First-principles data

Crystal; Symmetry; Case; Theory; Remark; Result; measured
wurtzite indium phosphide; P63mc; -; PBE; -; atomic volume 26.4 Å³ per atom; InP (F-43m): volume = 25.27 Å³/atom (diffraction)
fluorite-type PtSn2; Fm-3m; -; PBEsol; -; "average DOS within approximately ±0.2 eV of the Fermi level 0.347 states/eV per atom; ⟨v_F⟩ 8.809 10⁵ m/s; arithmetic mean of the Voigt and Reuss shear moduli 27.09 GPa; VRH-averaged elastic modulus E 74.90 GPa; elastic constant C11 150.3 GPa; elastic constant C12 84.10 GPa"; -
RuIrCuAl; P4mm; -; PET-OMat-S (machine-learned potential); without LO-TO splitting; ω_max(Γ) 312 1/cm; -
HfBe; Cmmm; -; PBE; -; computed energy gap 0.00 eV; -
CdI2-type palladium ditelluride; -; at p = 2 GPa; PET-OMAD-S (machine-learned potential); -; "arithmetic mean of the Voigt and Reuss shear moduli 33.30 GPa; VRH-averaged elastic modulus E 88.56 GPa; elastic constant C11 145.3 GPa; elastic constant C12 59.76 GPa; elastic constant C13 68.84 GPa; elastic constant C33 102.1 GPa"; -
ordered Al0.5Ga0.5Sb; P-4m2; -; LDA; -; atomic volume 28.1 Å³ per atom; -
alpha-calcium; -; -1% biaxial strain parallel to (111); PBEsol; -; resistivity ρ at 300 K 10.3 μΩ-cm; unstrained Ca (Fm-3m): resistivity = 3.6 μΩ cm (298 K, conductivity)
aluminum arsenide (AlAs); -; -3.6% uniaxial strain parallel to [110]; GFN1-xTB (tight binding); -; "energy difference ΔE with respect to the unstrained lattice 7.586 meV per atom; uniaxial tensile stress (negative in compression) -3.219 GPa"; -
Li3Au; Fm-3m; -; SCAN; -; formation enthalpy -0.51 eV/atom; -
Ru2RhNi; P3m1; -; PBE; -; "average DOS within approximately ±0.2 eV of the Fermi level 1.172 states/eV per atom; ⟨v_F⟩ 3.440 10⁵ m/s"; -
NbMo3; Cmmm; -; r2SCAN; -; "average DOS within approximately ±0.2 eV of the Fermi level 0.470 states/eV per atom; ⟨v_F⟩ 7.307 10⁵ m/s; arithmetic mean of the Voigt and Reuss shear moduli 107.1 GPa; VRH-averaged elastic modulus E 280.7 GPa; polarization-averaged intraband plasma energy 7.453 eV; mean ρ_0 × λ over crystal directions 7.819 10⁻¹⁶ Ω m²"; -
TiCu2Al; Fm-3m; at p = 16 GPa; r2SCAN; -; atomic volume 12.3 Å³ per atom; TiCu2Al (Fm-3m) at ambient pressure: volume = 13.66 Å³/atom (diffraction)
nickeline (nickel arsenide); P63/mmc; -1.5% uniaxial strain parallel to [0001]; PBEsol; -; mean strain normal to the load axis 0.502 %; -
TiMo2; I4/mmm; -; r2SCAN; -; "average DOS within approximately ±0.2 eV of the Fermi level 0.759 states/eV per atom; ⟨v_F⟩ 4.860 10⁵ m/s; arithmetic mean of the Voigt and Reuss shear moduli 89.76 GPa; VRH-averaged elastic modulus E 234.6 GPa; elastic constant C11 405.6 GPa; elastic constant C12 97.73 GPa"; -
AlBP2; P3m1; +3% uniaxial strain parallel to [1-100]; r2SCAN; -; computed energy gap 0.66 eV; -
GaBAs2; R3m; -1.5% biaxial strain in the (0001) plane; r2SCAN; -; "a 3.641 angstrom; c-axis lattice parameter 18.49 angstrom; crystallographic density D_x 5.405 g/cm³; mean nearest-neighbour (NN) spacing 2.168 angstrom; minimum first-shell distance around As 2.069 angstrom; longest As bond length in the first coordination shell 2.433 angstrom"; -
γ-TiAl; P4/mmm; -1.5% biaxial strain in the (001) plane; PBE; -; "average DOS within approximately ±0.2 eV of the Fermi level 0.914 states/eV per atom; ⟨v_F⟩ 3.704 10⁵ m/s"; -
AgRhO2; R-3m; -; mBJ; -; computed energy gap 1.05 eV; band gap = 1.7 eV (powder, diffuse reflectance)
ordered ZnS0.5Te0.5; R3m; -; PBE+D3(BJ); -; atomic volume 23.5 Å³ per atom; -
perovskite-type YRh3B; Pm-3m; -; PBEsol; -; atomic volume 14.3 Å³ per atom; volume = 14.44 Å³/atom (diffraction)
ZnO; F-43m; at 3 GPa; r2SCAN; -; electron band mass 0.18 m_0; ZnO (wurtzite, P63mc) at ambient pressure: electron mass = 0.28 m_e (isotropic)
Pt2In3; P-3m1; -; PW91; -; atomic volume 20.7 Å³ per atom; -
In; I4/mmm; +2.4% uniaxial strain along [100]; PBE+D3; -; computed energy gap 0.00 eV; unstrained In (I4/mmm): band gap = 0 eV (a metal, no gap)
B1 yttrium nitride; -; -; PBE; -; atomic volume 14.8 Å³ per atom; volume = 14.50 Å³/atom (diffraction)
zinc-blende boron phosphide; F-43m; under uniaxial strain of +2.4% in the [001] direction, other dimensions fixed; PBE+D3(BJ); -; computed energy gap 1.09 eV; unstrained BP (F-43m): band gap = 2.0 eV (300 K)
alpha-quartz SiO2; P3121; +2% biaxial strain in the (0001) plane; PBEsol; -; lowest Γ-point phonon frequency excluding acoustic modes (imaginary reported as negative) 107.4 1/cm; -
2H-copper aluminum oxide; -; -; PBEsol; without LO-TO splitting; ω_max(Γ) 834 1/cm; CuAlO2 (delafossite, R-3m): highest zone-centre phonon = 767 cm⁻¹ (powder, Raman spectroscopy)
ZrVN; P4/nmm; -; PET-OMAD-S (machine-learned potential); -; "arithmetic mean of the Voigt and Reuss shear moduli 122.8 GPa; VRH-averaged elastic modulus E 307.8 GPa; elastic constant C11 360.1 GPa; elastic constant C12 167.8 GPa; elastic constant C13 107.3 GPa; elastic constant C33 387.0 GPa"; -
cubic zirconium carbide; -; at p = 6 GPa; r2SCAN; without LO-TO splitting; ω_max(Γ) 427 1/cm; ZrC (Fm-3m) at ambient pressure: zone-centre TO phonon = 13 THz (zone-centre optical mode, TO and LO not distinguished)
calcium metasilicate (CaSiO3); R-3c; -; PBEsol; -; computed energy gap 3.64 eV; -
AlB2-type NbB2; P6/mmm; at 4 GPa; PET-OMAD-S (machine-learned potential); -; bulk modulus B 260 GPa; -
rock-salt barium selenide; -; under uniaxial strain of -1.5% in the [110] direction, other dimensions fixed; GW (G0W0@PBE); -; computed minimum direct energy gap 3.243 eV; unstrained BaSe (NaCl type, Fm-3m): smallest direct gap = 3.66 eV (single crystal, 2 K, direct gap at X point)